Calculated properties

formula & space group & case & experiment & theory & remark & result \\
\hline
Co7Ag & P-6m2 & +1.2% uniaxial strain along [11-20] & - & MACE-MPA-0 (machine-learned potential) & - & volume per atom 11.9 A^3/atom \\
Hf2V2SiGe & Cmmm & - & - & MS1 & - & density of states within about 0.4 eV of the Fermi energy 0.529 states/eV per atom \\
carbonyl sulfide & R3m & pressurized to 4 GPa & - & r²SCAN+D3(BJ) & - & calculated min. direct gap 4.636 eV \\
Co4CuAl5 & R-3m & (0001) biaxial strain, ε = +3% & - & PBEsol & - & volume per atom 12.1 A^3/atom \\
Fe5CoNi & R3m & - & - & PBEsol & doubtful: the cells may be in different spin or electronic states, so their differences needn't come from the stated change & density of states within about 0.2 eV of the Fermi energy 1.370 states/eV per atom; spin polarization near the Fermi level -10.45 %; largest single-site spin moment (m_max) 1.446 μ_B \\
TiFe3Cd2 & P4/mmm & lattice parameters set to TiFe3Al2 values & - & BLYP & - & density of states within about 0.2 eV of the Fermi energy 0.820 states/eV per atom; spin polarization near the Fermi level -43.38 %; largest single-site spin moment (m_max) 1.937 μ_B \\
BaAg2SnSe4 & I-4 & - & - & PBEsol & doubtful: the cell's symmetry or starting geometry may have kept it from a lower structure & density of states within about 0.4 eV of the Fermi energy 0.391 states/eV per atom; ΔE relative to the I-42m configuration 111.2 meV atom⁻¹ \\
Ru7Co & Fm-3m & (001) biaxial strain, ε = -0.8% & - & r2SCAN & - & volume per atom 13.0 A^3/atom \\
WCo5Pd2 & Fmmm & - & - & r2SCAN & - & density of states within about 0.2 eV of the Fermi energy 1.106 states/eV per atom; spin polarization near the Fermi level -53.44 %; largest single-site spin moment (m_max) 1.677 μ_B \\
CaAs & P63/mmc & initial structure: NiAs type & - & HSE06 & doubtful: it includes the strain energy of another functional's geometry & ΔE relative to P-62m 393.2 meV atom⁻¹ \\
Au2ScInS4 & P2221 & - & - & optPBE-vdW & - & electron effective mass m* 1.12 m_e \\
NiV2S4 & C2/m & - & - & MACE-MPA-0 (machine-learned potential) & - & K0 81 GPa \\
C17H22B10 & P-1 & pressurized to 2 GPa & C17H22B10 (P-1) at ambient pressure: volume 9.63 Å³/atom (293 K, diffraction) & r²SCAN+D3(BJ) & - & volume per atom 8.1 A^3/atom \\
V2Al5Fe & P-4m2 & - & - & PBEsol & not the ground state & volume per atom 13.9 A^3/atom \\
Cs2Au2SeS5 & C2 & - & - & LDA & - & calculated min. direct gap 1.747 eV \\
U4Ir4TlIn & P4/m & - & - & r2SCAN & - & density of states within about 0.2 eV of the Fermi energy 1.228 states/eV per atom; spin polarization near the Fermi level 47.02 %; largest single-site spin moment (m_max) 1.821 μ_B \\
TiVO4 & I-4m2 & (001) biaxial strain, ε = +1.5% & - & PBEsol & - & net magnetic moment μ 0.15 Bohr magnetons per atom \\
HfTa4C3N & Cm & - & - & TPSS & - & density of states within about 0.2 eV of the Fermi energy 0.429 states/eV per atom \\
LiAg2TaSe4 & I-4 & -3% [100] uniaxial strain & - & r2SCAN & doubtful & hole conductivity effective mass (directional harmonic mean) 0.899 m_e \\
NbCo4Pt & F-43m & under biaxial strain of +3% in the (001) plane, other dimensions fixed & - & LDA & - & density of states within about 0.2 eV of the Fermi energy 1.746 states/eV per atom; spin polarization near the Fermi level -64.01 %; largest single-site spin moment (m_max) 1.145 μ_B; MAE (positive for easy axis) 0.110 meV atom⁻¹; MAE per unit volume (positive for easy-axis anisotropy) 1.430 MJ/m³; orbital magnetic moment of the most magnetic element 0.054 μ_B \\
LiNbS2 & P-6m2 & - & - & PET-OMat-S (machine-learned potential) & without LO-TO splitting & highest-frequency Γ mode without LO–TO splitting 377 1/cm \\
ScPdNS & P4/mmm & - & - & HSE06 & - & density of states within about 0.2 eV of the Fermi energy 0.191 states/eV per atom; mean Fermi speed 11.45 10⁵ m/s \\
Ti2Cu3 & P4/nmm & (001) biaxial strain, ε = +2.4% & - & PBEsol & - & density of states within about 0.2 eV of the Fermi energy 0.497 states/eV per atom; spin polarization near the Fermi level 0.88 %; largest single-site spin moment (m_max) 0.220 μ_B; total energy per atom referenced to zero strain 11.08 meV atom⁻¹; ⟨σ∥⟩ (tension positive) 5.416 GPa \\
V6SnPb & Pm-3 & - & - & HISS & - & calculated electronic band gap 0.00 eV \\